First-principles data

r²SCAN+rVV10 run on Ag2ZrCl6 (P42/mnm), face: (0 0 1) finished: relative area of the {001} form in the equilibrium morphology = 3 %
HSE06 run on Li3Ti5Ir3Pt2Sn5 (I-4m2) finished: calculated VBM–CBM gap = 1.49 eV
r2SCAN run on Na2ZnNiO4 (P2/c) finished: formation energy per atom = -1.46 eV per atom
r2SCAN run on HfW2O6(011) surface (Pnma) finished: specific surface energy = 1.41 J/m²
an estimate of Ce³⁺'s light (PBEsol ΔSCF and a learned potential's force constants, scaled to measurement) run on Sr3CaZrO6 (R-3c) finished: estimated Ce³⁺ 5d–4f photoluminescence (PL) energy = 1.73 eV
r2SCAN run on ordered ThGe0.125Si0.875 (Cm) finished: average volume per atom = 24.6 Å³/atom
PBEsol run on LaRh2B2 (I4/mmm) finished: formation energy per atom = -0.65 eV per atom
r2SCAN run on TiTaS (Pmm2) finished: D_calc = 8.95 g/cm^3, energy relative to competing phases = 39 meV atom⁻¹, E_coh per atom = 6.26 eV per atom, DOS at EF = 0.54 per eV per atom